* orthorhombic GdScS<sub>3</sub> in Pnma, no. 62: vdW-DF2 (remark: in its own antiferromagnetic order) total magnetic moment per atom 0.00 μ_B/atom
* rocksalt NbC: vdW-DF3-opt2 total magnetic moment per atom 0.00 μ_B/atom
* cubic EuTiO<sub>3</sub> in Pm-3m, no. 221: PBE0 (remark: in its own antiferromagnetic order) total magnetic moment per atom 0.00 μ_B/atom; vs observed: EuTiO3 (perovskite, slightly tetragonal at low temperature, I4/mcm): saturation moment per atom 1.346 μB (powder, SQUID magnetometry)
* hcp Y in P63/mmc: RPBE total magnetic moment per atom 0.00 μ_B/atom